With r2SCAN+rVV10, we obtain for ZrP2S7 (space group Fddd) a calculated lowest direct bandgap of 1.87 eV.
Calculations on ordered BaSe0.2S0.8 (space group Immm) with r2SCAN+rVV10 yield a calculated lowest direct bandgap of 2.46 eV.
Calculations on Cs2LiPO4 (space group Cmc21) with r²SCAN yield a calculated lowest direct bandgap of 5.38 eV.
Experiment gives Li2ZrO3 (C2/c) a smallest direct gap of 5.5 eV (powder, UV-vis diffuse reflectance). Calculations on monoclinic Li2ZrO3 (space group C2/c) with r²SCAN yield a calculated lowest direct bandgap of 4.49 eV.